DFT results

IrPtAl₄ (C2/m); DFT (LDA); calculated band gap 0.0 eV
Cs4Zn2SnSi (Amm2); DFT-HSE06; volume 42 Å³ per atom
NiAg₂Cu₃ (P2/m); DFT-PBEsol; bulk modulus 155 GPa
Cu2SnS3 (Imm2); DFT-r2SCAN; density of states within about 0.2 eV of the Fermi level 0.043 states/eV per atom
InGaPAs (P222₁); DFT-r2SCAN; lattice constant a 5.766 Å; lattice constant b 5.819 Å; lattice constant c 5.761 Å; density 4.990 g/cm³; mean distance to the nearest neighbour 2.457 Å
In₂BP₃ (I-4m2); DFT-r2SCAN; hole mass (harmonic mean over directions) 0.197 m_e
LaLuCo₂Si₂ (Imma), uniaxially strained by +2.4% along [100], zero transverse strain; DFT-r2SCAN; lowest optical phonon at the zone centre (negative if imaginary) 90.89 cm⁻¹
Ca₂RuH₆ (Fm-3m); PET-MAD-S 1.6+D3(BJ) (machine-learned potential); volume 10 Å³ per atom
Hg₇Se₆Te (R3m), P = 2 GPa; Stillinger-Weber (force field); volume 28 Å³ per atom
Ba₂HFI₂ (P-4m2), ε_[110] = +0.8%, uniaxial; DFT-PBEsol; static permittivity 10
wulfenite (PbMoO₄); DFT-PBEsol; elastic constant C44 26.14 GPa; highest zone-centre vibration of the computed cell 860.3 cm⁻¹; Poisson's ratio (Hill average) 0.341; longitudinal speed of sound in a polycrystal 3.996 km/s; transverse speed of sound in a polycrystal 1.965 km/s; elastic Debye temperature 268.2 K [measured: C44 = 26.4 GPa (single crystal, 293 K), Poisson's ratio = 0.35, longitudinal speed of sound = 3630 m/s, transverse speed of sound = 1.899 km/s (298 K, Hill average from single-crystal elastic constants, ultrasonic pulse), Debye temperature = 190 K (scheelite, from elastic constants)]
CaO (P6₃/mmc); DFT-PBEsol; volume 14 Å³ per atom [measured: CaO (Fm-3m): volume = 13.92 Å³/atom (300 K, diffraction)]
Cs₂P₂S₅O (Imm2); DFT-PBEsol (remark: doubtful); hole mass (harmonic mean over directions) 1.378 m_e
Hf₄CO₃ (Pm-3m); DFT (LDA); volume 11 Å³ per atom
Pt₅Pd (Cmmm); r2SCAN+D3(BJ); density of states within about 0.2 eV of the Fermi level 1.680 states/eV per atom
Zr₂S₃Te (P3m1), lattice parameters set to Pt₂S₃Te values; r2SCAN+D3(BJ) (remark: without LO-TO splitting); top optical phonon 373 cm⁻¹
MgV₂Cl₆ (C2/m); optPBE-vdW (remark: not the ground state); net moment 0.7 μB per atom
Cd₅ZnSe₂Te₄ (P3m1); vdW-DF-C09; hole mass (harmonic mean over directions) 0.152 m_e
SnCdSeTe (P4mm); DFT (LDA) (remark: doubtful: it includes the strain energy of another functional's geometry); energy of formation -0.3 eV per atom
InAl₃As₂Sb₂ (R3m); DFT-r2SCAN (remark: without LO-TO splitting); top optical phonon 365 cm⁻¹
ZrSSe (P2₁/m), +0.75% biaxial strain parallel to (100); rVV10; calculated smallest direct gap 0.696 eV
LiCa3Ru2Ga6 (R3m); SOGGA; volume 18 Å³ per atom
Ga₂AlBN₄ (P-42m), -0.75% biaxial strain parallel to (001); DFT-r2SCAN; lowest optical phonon at the zone centre (negative if imaginary) 217.9 cm⁻¹; mean lattice thermal conductivity at 300 K 85.95 W/(m K); lattice thermal conductivity across the c axis at 300 K 92.12 W/(m K); lattice thermal conductivity along the c axis at 300 K 73.62 W/(m K); mean lattice thermal conductivity at 300 K with a single isotope of each element 93.57 W/(m K)
AcRhH₆ (R-3m), -1% biaxial strain parallel to (0001); PET-OMat-S+D3(BJ) (machine-learned potential); volume 9 Å³ per atom
Ca₄H₅F₃ (P-43m); DFT-PBEsol; longitudinal speed of sound in a polycrystal 6.814 km/s; transverse speed of sound in a polycrystal 3.955 km/s; elastic Debye temperature 554.8 K
Ti₃Ge (Cmcm); DFT-PBEsol (remark: without LO-TO splitting); top optical phonon 290 cm⁻¹
CsRb₄I₂Cl₃ (Immm); DFT-HSE06; highest zone-centre vibration of the computed cell 130.5 cm⁻¹; energy of mixing from CsRb4I5 and CsRb4Cl5 in the Immm structure 28.94 meV/atom
rutile GeO₂, +2% biaxial strain parallel to (110); DFT-PBEsol; energy relative to the unstrained cell 14.16 meV/atom; mean in-plane stress, positive in tension 11.64 GPa
VMo3 (Fm-3m); DFT-PBEsol (remark: without LO-TO splitting); top optical phonon 279 cm⁻¹
V2Co (I4/mcm); optB88-vdW (remark: without LO-TO splitting); top optical phonon 368 cm⁻¹
Fr2NbSeCl5 (I4mm); DFT-r2SCAN; calculated smallest direct gap 2.017 eV
LaRuSi (P4/nmm); HISS; density of states within about 0.4 eV of the Fermi level 0.533 states/eV per atom